Simulation summary

RuCaC [P4/nmm, tetragonal], at p = 4.5 GPa
functional: HSE06
DOS near E$_F$ (about ±0.2 eV): 0.240 states/eV per atom

Ag$_2$USi$_2$ [I4/mmm, tetragonal]
functional: r²SCAN
net magnetic moment μ: 0.00 μB/atom

Hg3SnPb2As3Sb3 [Cm]
functional: optB88-vdW
DOS near E$_F$ (about ±0.4 eV): 0.177 states/eV per atom

Zn$_4$Rh$_4$MgLi$_3$ [Cm, monoclinic]
functional: PET-OMat-S (machine-learned potential)
average volume per atom: 13.9 Å^3/atom

LuPd3B [Pm-3m]
functional: HSE06
average volume per atom: 15.5 Å^3/atom
measured: volume 13.68 Å³/atom (diffraction)

MoNb$_2$O$_8$ [Cmm2, orthorhombic], (001) biaxial strain, ε = +1%
functional: HSE06
a: 3.796 Å
b-axis lattice constant: 20.69 Å
unit cell dimension c: 3.935 Å
ρ: 4.403 g/cm³
mean NN distance: 1.835 Å
smallest first-neighbour distance of oxygen: 1.692 Å

PbCoIrMn [F$\bar{4}$3m, cubic]
functional: PBEsol+DMFT
long-time d-shell moment in the paramagnet (maximum over sites): 3.835 μB
largest instantaneous d-electron local moment: 3.948 μB

Sc$_4$BSb$_2$ [I4/mmm, tetragonal], (100) biaxial strain, ε = -2%
functional: r²SCAN
unit cell dimension c: 14.54 Å
ρ: 4.840 g/cm³
mean NN distance: 2.451 Å
smallest first-neighbour distance of boron: 2.233 Å
longest center-to-vertex distance in the B coordination polyhedron: 2.314 Å
lattice strain perpendicular to the (100) planes: 0.630 %

Ga$_2$Ni$_2$Sr [I4/mmm, tetragonal]
functional: OFR2
remark: doubtful: it includes the strain energy of another functional's geometry
formation energy per atom: -0.40 eV/atom

Sn$_3$O$_4$ [P2$_1$/c, monoclinic], +1.5% [001] uniaxial strain
functional: r2SCAN+rVV10
electron effective mass m*: 0.54 m0

C$_{14}$H$_{20}$MnN$_2$O$_{10}$ [P$\bar{1}$, triclinic]
functional: optB88-vdW
largest local magnetic moment (spin contribution): 4.576 μB

Al$_2$MnFe$_4$ [R$\bar{3}$m, rhombohedral], at p = 2 GPa
functional: r²SCAN
net magnetic moment μ: 1.75 μB/atom

Ni$_2$Co$_3$IrTa$_2$ [Cmmm, orthorhombic]
functional: MACE-MPA-0 (machine-learned potential)
incompressibility: 266 GPa

In$_6$AsP$_5$ [P31m, trigonal]
functional: HSE06
calculated E$_{gap}$: 1.28 eV

CaPbAg4Ge2S8 [P222]
functional: HSE06
calculated lowest direct bandgap: 1.544 eV

ordered Zr$_{0.75}$Ti$_{0.25}$CoGe [Pm, monoclinic], +0.8% [100] uniaxial strain
functional: PBEsol
DOS near E$_F$ (about ±0.4 eV): 0.741 states/eV per atom
strain energy per atom: 0.510 meV/atom
uniaxial stress (tension positive): 1.612 GPa

PbAs [P$\bar{3}$m1, trigonal]
functional: optPBE-vdW
formation energy per atom: 0.16 eV/atom

Sn$_3$Ge$_2$Si [P3m1, trigonal]
functional: PBEsol
DOS near E$_F$ (about ±0.4 eV): 0.163 states/eV per atom

In5AlN6 [Pm]
functional: PET-MAD-S 1.6 (machine-learned potential)
average volume per atom: 14.6 Å^3/atom

GaSb [Pa$\bar{3}$, cubic], (111) biaxial strain, ε = +1.6%
functional: PET-OMAD-S (machine-learned potential)
strain energy per atom: 3.585 meV/atom
average of the two in-plane principal stresses (tension taken as positive): 1.373 GPa

ordered Ba$_{0.5}$Sr$_{0.5}$Ca$_2$PAs [I4mm, tetragonal]
functional: r²SCAN
hole effective mass (harmonic mean over directions): 1.688 m0

ZnCu$_2$SiS$_4$ [Pc, monoclinic], (001) biaxial strain, ε = -4.5%
functional: evGW0@PBEsol
calculated E$_{gap}$: 2.63 eV
measured: unstrained ZnCu2SiS4 (orthorhombic, wurtzite-derived, Pmn21): band gap 2.94 eV

Al$_2$Pt$_2$CoCrTi$_2$ [F222, orthorhombic]
functional: PBEsol
ρ: 9.924 g/cm³
mean NN distance: 2.554 Å
a: 8.421 Å
b-axis lattice constant: 8.509 Å
unit cell dimension c: 12.16 Å

CoSr$_2$B$_2$O$_6$ [C2/m, monoclinic]
functional: PBEsol+SOC
calculated E$_{gap}$: 0.00 eV
measured: band gap 3.5 eV (powder, UV-vis diffuse reflectance)

CAl$_4$Cl$_6$O [R3m, rhombohedral]
functional: rVV10
remark: doubtful
hole effective mass (harmonic mean over directions): 1.581 m0

Zn2LaSi2 [P4/mmm]
functional: RPA@r2SCAN
formation energy per atom: -0.36 eV/atom

CaGe$_3$Te$_4$ [Pm, monoclinic]
functional: r²SCAN
calculated E$_{gap}$: 0.58 eV

ordered Mg$_{0.25}$Zn$_{0.75}$Se$_{0.75}$Te$_{0.25}$ [Amm2, orthorhombic]
functional: PET-OMat-S (machine-learned potential)
remark: without LO-TO splitting
ω$_{max}$(Γ): 272 1/cm

K$_2$CAs$_2$ [I4/mmm, tetragonal]
functional: r²SCAN
remark: doubtful: it relaxed to a cell whose proportions differ from the given one's by over 8%
onset energy of strong light absorption (abs. coeff. 10/μm): 1.811 eV
reflectance at 589 nm: 29.20 %
refractive index at 589 nm: 2.738
extinction coefficient k at 589 nm: 1.223
refractive index at 193 nm: 1.579
extinction coefficient k at 193 nm: 0.961

FeTlAg$_2$S$_4$ [I$\bar{4}$, tetragonal], fixed Ag$_2$TlInS$_4$ cell
functional: PBEsol
DOS near E$_F$ (about ±0.2 eV): 0.492 states/eV per atom
DOS spin polarization near E$_F$: 17.16 %
largest local magnetic moment (spin contribution): 3.147 μB

Bi$_4$Pt$_4$Zr$_2$Hf [C2, monoclinic]
functional: r²SCAN
average volume per atom: 24.6 Å^3/atom

Ni$_2$LuGe$_2$ [I4/mmm, tetragonal]
functional: MACE-MPA-0 (machine-learned potential)
average volume per atom: 15.8 Å^3/atom